According to HSE06, GeSiTe3 (space group #162) has a ρ of 5.33 g/cm3 and an energy relative to competing phases of 49 meV atom⁻¹.

Measurements on La3Se4 (I-43d) find a volume of 26.56 Å³/atom (diffraction). According to r²SCAN+rVV10, La3Se4 (space group I-43d) has a V/N of 26.5 Å³/atom.

At the r²SCAN, at 300 K with vibrations level, Hf2Se (space group P63/mmc) shows a r2SCAN volume at 300 K including vibrational effects of 21.03 Å³/atom.

At the PBEsol level, AgHg2 (space group I4/mcm) shows a net spin moment of 0.00 μ_B/atom.

At the HSE06 level, Sr16ZrSn15O48 (space group I4/m) shows a calculated E_g (with SOC) of 3.80 eV, a ρ of 6.34 g/cm3 and an energy relative to competing phases of 7 meV atom⁻¹.

According to r2SCAN, the (210) surface of TiRh4Be3 (space group P4/mmm) has an E_surf of 2.62 J/m2.

At the HSE06 level, Pb3P4O13 (space group P-1) shows a net spin moment of 0.00 μ_B/atom.

According to r2SCAN, TiRh3Zn2 (space group Cmmm) has a K_0 of 204 GPa.

At the r²SCAN+rVV10 level, NbV3O10 (space group #115) shows a V/N of 12.8 Å³/atom.

According to r²SCAN+rVV10, a (1-10) slab of In31HfTe16S32 (space group #1) has an E_surf of 0.48 J/m2.

According to r²SCAN (on a learned potential's structures, which DFT didn't relax again where its forces were small, with any size correction from that potential's own relaxations), YIn(AsO4)2 (space group #119) has a hydrogen interstitial migration energy for three-dimensional diffusion of 0.633 eV.

At the the study of a defect (r²SCAN, against HSE06's band edges, with one trapped carrier's self-interaction removed) level, a gallium dopant on a tantalum site in K4BaTa6Si4O26 (space group #38) shows an energy of formation of the defect with the Fermi energy at the gap centre, in the growth limit that favours it of 1.41 eV.